Simulation summary

compound, symmetry, case, lab value, theory, remark, result
rhombohedral C1 N2 Sr1 Zr2(10-17), "R-3m, rhombohedral", -, -, r²SCAN, -, surface energy 1.55 J/m²
triclinic F4 Ti1(010), "P1, triclinic", -, -, r²SCAN+U+rVV10, -, surface energy 0.21 J/m²
triclinic Cd2 O12 Pd1 Pt1 Sm4, "P-1, triclinic", -, -, HSEsol, -, formation energy -2.24 eV per atom
SiH2S, Amm2, (001) surface, -, r²SCAN+rVV10, may be polar, surface energy 0.20 J/m²
triclinic O33 Sn8 W8, "P1, triclinic", -, -, r²SCAN+U, -, volume 13.7 Å³ per atom
tetragonal B2 Ir5 Mg2 Zn1, "P4/mbm, tetragonal", -, -, r²SCAN, -, net magnetic moment 0.00 μB per atom
BaSc21B24Sb6N6, P-62m, -, -, GGA-PBEsol, -, net magnetic moment 0.00 μB per atom
triclinic Bi1 Mo1 O7 V1, "P-1, triclinic", -, -, r²SCAN+rVV10, -, density 6.15 g/cm³; energy above competing phases 24 meV/atom; cohesive energy 5.46 eV/atom
K2MgZnAs2, Ibam, start: r²SCAN, -, GW (G₀W₀@r²SCAN), -, calculated band gap 1.98 eV
HgZn4Ga16Ge3As24, P2, "(001) surface, slab: large", -, r²SCAN, -, adsorption energy of H by r2SCAN -0.44 eV; adsorption energy of O by r2SCAN 0.30 eV; adsorption energy of H less that of O by r2SCAN -0.74 eV
hexagonal Cu4 S3(11-20), "P63/m, hexagonal", -, -, GGA-PBEsol, -, surface energy 0.45 J/m²
rhombohedral Mn4 O24 P6 Sr1, "R-3, rhombohedral", -, -, HSE, -, formation energy -2.15 eV per atom
tetragonal Mg1 O4 Sc1 V1(110), "P4122, tetragonal", -, -, RPBE, -, adsorption energy of N by RPBE 0.52 eV
Mn2Ir3Au2, I4/mmm, (001) surface, -, r²SCAN, -, adsorption energy of whole H2O in r2SCAN -0.21 eV
hexagonal Al4 C4 Si1, "P63mc, hexagonal", -, "volume 11.20 Å³/atom (298 K, diffraction)", r²SCAN+rVV10, -, volume 11.2 Å³ per atom
orthorhombic As1 Ir1 Se1, "Pca21, orthorhombic", -, "As1 Ir1 Se1 (pyrite-type derivative): density 10.97 g/cm³ (298 K, X-ray density)", r²SCAN+rVV10, -, density 10.89 g/cm³; energy above competing phases -143 meV/atom; cohesive energy 5.08 eV/atom
La2HgO2Te2, P42/nmc, (001) surface, -, r²SCAN, -, surface energy 0.42 J/m²
monoclinic Cu1 Li1 Mg1 S4 Si1, "P21, monoclinic", -, -, r²SCAN, -, density 2.70 g/cm³; energy above competing phases 3 meV/atom; cohesive energy 4.05 eV/atom
trigonal Ga2 Pt3 Si4, "P-3m1, trigonal", -, -, r²SCAN, -, shear modulus 34 GPa; Young's modulus 96 GPa
orthorhombic Ba3 Ge4, "Cmcm, orthorhombic", -, -, r²SCAN, -, density 5.07 g/cm³; energy above competing phases 42 meV/atom; cohesive energy 3.73 eV/atom; states at Fermi level 0.14 per eV per atom
orthorhombic Al2 Ti1(001), "Immm, orthorhombic", -, -, r²SCAN, -, work function 3.76 eV
WCrNi2P4, Pmmn, -, -, r²SCAN, -, formation energy -0.45 eV per atom
hexagonal Ba1 Pt1 Sb1, "P63/mmc, hexagonal", -, -, r²SCAN, -, formation energy -1.09 eV per atom
monoclinic O6 Re1 Ta1, "P21, monoclinic", Ag interstitial defect, -, BEEF-vdW, "in a cell of 16 atoms, may include the filling of a band", binding energy of one added Ag atom -0.69 eV
hexagonal Ru2 Si1(30-32), "P-62m, hexagonal", -, -, r²SCAN, -, work function 4.45 eV
Co10GaB3, Fm-3m, -, -, r²SCAN, -, density 8.27 g/cm³; energy above competing phases 64 meV/atom; cohesive energy 4.99 eV/atom; states at Fermi level 0.92 per eV per atom
khatyrkite (CuAl2), -, -, density 4.36 g/cm³ (θ), r²SCAN, -, density 4.52 g/cm³; energy above competing phases 52 meV/atom; cohesive energy 3.85 eV/atom; states at Fermi level 0.32 per eV per atom
rhombohedral As2 Ba2 Mg2 Se1, "R-3m, rhombohedral", -, -, r²SCAN, -, formation energy -1.50 eV per atom
hexagonal C2 Os1 Re4, "P63/mmc, hexagonal", rich: C, -, r²SCAN, -, surface energy of the lowest termination of the easiest face at the C-rich limit 3.19 J/m²; work function of the lowest termination of the easiest face at the C-rich limit 5.11 eV
tetragonal Ca1 F4 La2 O2, "I4/mmm, tetragonal", -, -, HSE, -, calculated band gap 6.28 eV
orthorhombic F1 H1 Mg1 O1, "Pnma, orthorhombic", -, volume 9.10 Å³/atom (diffraction), r²SCAN, -, volume 9.0 Å³ per atom
monoclinic Cs1 O6 Rh3(101), "C2/m, monoclinic", -, -, r²SCAN, -, work function 3.64 eV